| Formula | Symmetry | measured | Theory | Remark | Bulk modulus B [GPa] |
|---|---|---|---|---|---|
| Zn4SSeTe2 | P3m1 | - | PET-OMAD-S (machine-learned potential) | - | 56 |
| HfTiSiGe | Pmm2 | - | PET-OMAD-S (machine-learned potential) | - | 123 |
| Ti2N2O | Cmc21 | - | PBEsol | - | 104 |
| InP | - | bulk modulus 72.7 GPa | SevenNet-l3i5 (machine-learned potential) | - | 64 |
| ordered Zn3P0.5As1.5 | R-3m | - | PET-OMAD-S (machine-learned potential) | - | 72 |
| ordered CGe2.5Si2.5 | P3m1 | - | GFN1-xTB (tight binding) | - | 91 |
| SnSi4C2Ge3 | Cm | - | GFN1-xTB (tight binding) | - | 107 |
| LaScB2Te6 | R-3 | - | MACE-MPA-0 (machine-learned potential) | doubtful: it relaxed to a cell whose proportions differ from the given one's by over 8% | 24 |
| B2 MgAu | - | - | PET-OMat-S (machine-learned potential) | - | 81 |
| Ir | - | bulk modulus 355 GPa (fcc, 300 K) | vdW-DF | - | 310 |
| In3GaAs2Sb2 | P-4m2 | - | PET-OMAD-S (machine-learned potential) | - | 48 |
| Fe | Fm-3m | Fe (body-centered cubic, Im-3m): bulk modulus 167.6 GPa (300 K, white-beam X-ray radiography in Paris-Edinburgh press) | r²SCAN+rVV10 | doubtful | 323 |
| ordered AlAs0.25Sb0.75 | Amm2 | - | PBE+D3(BJ) | - | 57 |
| Co | Fm-3m | bulk modulus 182 GPa (300 K) | revPBE | - | 207 |
| HfGeSi2O8 | Pm | - | PBEsol | - | 254 |
| C | R-3 | C (diamond, Fd-3m): bulk modulus 442 GPa (isothermal) | PET-OMat-S (machine-learned potential) | - | 352 |
| KBiSn2O6 | P4/mmm | - | MACE-MPA-0 (machine-learned potential) | - | 142 |
| BaCaC2O6 | R-3m | BaCaC2O6 (barytocalcite, monoclinic, P21/m): bulk modulus 57 GPa (single crystal, 300 K, high-pressure single-crystal and powder XRD) | PBEsol | - | 65 |
| LiAgGeS3 | P21 | - | PET-MAD-S 1.6 (machine-learned potential) | - | 42 |
| PbGe2Si5 | R3m | - | SevenNet-0 (machine-learned potential) | - | 56 |
| CaAl2ZrO6 | P4/mmm | - | PBEsol | - | 208 |
| Ca2TaSnO6 | P4/mmm | - | SevenNet-l3i5 (machine-learned potential) | - | 135 |
| Hf3Ta3Al2C4 | P3m1 | - | MACE-MPA-0 (machine-learned potential) | - | 189 |
| face-centered cubic Ru | - | Ru (P63/mmc): bulk modulus 320.8 GPa (298 K, isothermal) | r²SCAN | - | 334 |